Q: What does mBJ give for Sn2Si3 [C2/m, monoclinic]?
A: The calculated direct gap Eg,dir is 0.869 eV.

Experiment gives InP (P63mc) a band gap of 1.42 eV (nanostructure, 300 K, photoluminescence).
Task: estimate the GW (G0W0 from PBE) result for wurtzite indium phosphide [P63mc, hexagonal].
Answer: calculated direct gap Eg,dir 1.143 eV

Q: What does PBE+D3(BJ) give for WMoSe2Te2 [P-6m2] (+1.5% biaxial strain in the (0001) plane, other dimensions held)?
A: The calculated direct gap Eg,dir is 0.378 eV.

Task: estimate the HSE06 result for ScZnAlO4 [R3m].
Answer: calculated direct gap Eg,dir 4.239 eV

Q: What does r2SCAN give for cotunnite-type thorium disulfide?
A: The calculated direct gap Eg,dir is 1.415 eV.

Task: estimate the PBE0 result for InBNP [P3m1].
Answer: calculated direct gap Eg,dir 1.406 eV

Experimentally, CdS (P63mc) has a band gap of 2.5 eV (wurtzite, bulk).
Task: estimate the HSE06 result for wurtzite CdS [P63mc].
Answer: calculated direct gap Eg,dir 2.283 eV

Task: estimate the PBE0 result for KNa2Cl3 [Immm, orthorhombic].
Answer: calculated direct gap Eg,dir 7.124 eV